Computed values

- NiCu₂ in #225: PBEsol (remark: without LO-TO splitting) highest optical phonon frequency at Γ 275 cm^-1
- 1T-vanadium(IV) selenide, on the lattice of PtSe2: PBE+D3(BJ) (remark: without LO-TO splitting) highest optical phonon frequency at Γ 236 cm^-1
- Sr₂CaTa₃O₉ in #65: MACE-MPA-0 (machine-learned potential) (remark: without LO-TO splitting) highest optical phonon frequency at Γ 635 cm^-1
- CuAu-ordered InGaSb₂, -0.5% biaxial strain in the (001) plane: LDA (remark: without LO-TO splitting) highest optical phonon frequency at Γ 210 cm^-1
- NaCl-type scandium monophosphide: r²SCAN+SOC (remark: without LO-TO splitting) highest optical phonon frequency at Γ 301 cm^-1
- Mg₃CdF₈ in #47: PBEsol (remark: without LO-TO splitting) highest optical phonon frequency at Γ 566 cm^-1
- Ti₂Nb₂Co₅Ni in #123: SevenNet-0 (machine-learned potential) (remark: without LO-TO splitting) highest optical phonon frequency at Γ 222 cm^-1
- SrAgSH in #129: SevenNet-0 (machine-learned potential) (remark: doubtful: it relaxed to a cell whose proportions differ from the given one's by over 8%; without LO-TO splitting) highest optical phonon frequency at Γ 941 cm^-1
- 1T-niobium(IV) telluride in #164: PBE+D3(BJ) (remark: without LO-TO splitting) highest optical phonon frequency at Γ 259 cm^-1; vs observed: NbTe2 (monoclinic distorted 1T, C2/m): highest zone-centre phonon 254.1 cm⁻¹ (Raman spectroscopy)
- MoSiC₂ in #186, +2% biaxial strain in the (0001) plane: PBE (remark: without LO-TO splitting) highest optical phonon frequency at Γ 721 cm^-1
- cubic BaZrO3 in Pm-3m, +2.4% uniaxial strain along [111]: revPBE (remark: without LO-TO splitting) highest optical phonon frequency at Γ 468 cm^-1; vs observed: unstrained BaZrO3 (cubic perovskite, Pm-3m): highest zone-centre phonon 520 cm⁻¹ (ceramic, IR spectroscopy)
- SnSi₅Ge₆ in #5, +1% biaxial strain in the (010) plane: GFN1-xTB (tight binding) (remark: without LO-TO splitting) highest optical phonon frequency at Γ 337 cm^-1